Computed values

Task: estimate the LDA result for hexagonal intermetallic MoCu (P6̄m2, No. 187).
Answer: mean atomic volume 13.4 Å^3/atom

Experiment gives unstrained Ba2In2O5 (Ima2) a volume of 16.97 Å³/atom (diffraction).
Q: What does PBE give for Ba2In2O5 (Ima2) (+0.5% uniaxial strain along [001])?
A: The mean atomic volume is 17.6 Å^3/atom.

Task: estimate the PBEsol result for Fe13Sn3 (Pm-3m).
Answer: mean atomic volume 12.5 Å^3/atom

Q: What does SevenNet-0 (machine-learned potential) give for Ge3Hf3N8 (Cc)?
A: The mean atomic volume is 14.7 Å^3/atom.

When unstrained Te (P3221) is measured, the volume is 33.77 Å³/atom (diffraction).
Q: What does SevenNet-0+D3(BJ) (machine-learned potential) give for trigonal Te (P3121) (+0.5% biaxial strain in the (10-10) plane) (remark: doubtful)?
A: The mean atomic volume is 31.0 Å^3/atom.

In experiments on unstrained FeSe2 (Pnnm), the volume is 16.52 Å³/atom (198 K, diffraction).
Task: estimate the LDA+U result for marcasite-type FeSe₂ (Pnnm, No. 58) (biaxially strained by -1% in the (010) plane).
Answer: mean atomic volume 15.6 Å^3/atom

Q: What does optB88-vdW give for orthorhombic GeSi₃ (Fmm2, No. 42)?
A: The mean atomic volume is 22.9 Å^3/atom.

Q: What does WC give for tetragonal SiGe (I4̄m2, No. 119)?
A: The mean atomic volume is 17.1 Å^3/atom.

Q: What does rigid-ion Morse (force field) give for tetragonal Zn₄GeSiO₈ (I4̄, No. 82)?
A: The mean atomic volume is 11.7 Å^3/atom.

Q: What does PBE give for CeNO4 (Cmcm) (+1.5% uniaxial strain along [100])?
A: The mean atomic volume is 17.2 Å^3/atom.

When WO2 (P21/c) is measured, the volume is 11.09 Å³/atom (diffraction).
Q: What does LDA give for rutile WO2 (P42/mnm)?
A: The mean atomic volume is 10.8 Å^3/atom.

Task: estimate the SevenNet-0 (machine-learned potential) result for tetragonal rubidium tin oxide Rb₂Sn₂O₅ (P4/mmm, No. 123) (-1.2% [100] uniaxial strain).
Answer: mean atomic volume 16.9 Å^3/atom

Task: estimate the PBE result for trigonal Hg₂SeTe (P3m1, No. 156).
Answer: mean atomic volume 33.9 Å^3/atom

Task: estimate the PBE result for trigonal HfTi₂Si₃C₆ (P31m, No. 157).
Answer: mean atomic volume 12.2 Å^3/atom

Task: estimate the PBEsol result for trigonal Al₃PAs₂ (P3m1, No. 156).
Answer: mean atomic volume 22.0 Å^3/atom

Task: estimate the RPBE result for trigonal HgZnSeTe (P3m1, No. 156).
Answer: mean atomic volume 31.3 Å^3/atom

Task: estimate the LDA result for cubic hafnium niobium carbide HfNbC₂ (Fd3̄m, No. 227).
Answer: mean atomic volume 11.5 Å^3/atom

Task: estimate the PBEsol result for rhombohedral cobalt ruthenium silicide Co₃RuSi₄ (R3, No. 146).
Answer: mean atomic volume 11.2 Å^3/atom

Task: estimate the PBEsol result for trigonal GeSiO₄ (P321, No. 150) (-1% [0001] uniaxial strain).
Answer: mean atomic volume 16.8 Å^3/atom

Q: What does r2SCAN give for cubic palladium nickel silicide PdNiSi (F4̄3m, No. 216)?
A: The mean atomic volume is 14.2 Å^3/atom.

Experiment gives Nb2O5 (C2/c) a volume of 11.91 Å³/atom (diffraction).
Task: estimate the AM05 result for tetragonal niobium oxide Nb₂O₅ (I4/mmm, No. 139).
Answer: mean atomic volume 18.9 Å^3/atom

Task: estimate the WC result for In5P2As3 (Imm2).
Answer: mean atomic volume 27.6 Å^3/atom

Q: What does revTPSS give for trigonal intermetallic Pt₂NiCuAl₅ (P3m1, No. 156)?
A: The mean atomic volume is 16.1 Å^3/atom.

Measurements on unstrained NiWO4 (P2/c) find a volume of 10.65 Å³/atom (diffraction).
Task: estimate the PBE result for wolframite NiWO₄ (-2.4% [100] uniaxial strain).
Answer: mean atomic volume 10.8 Å^3/atom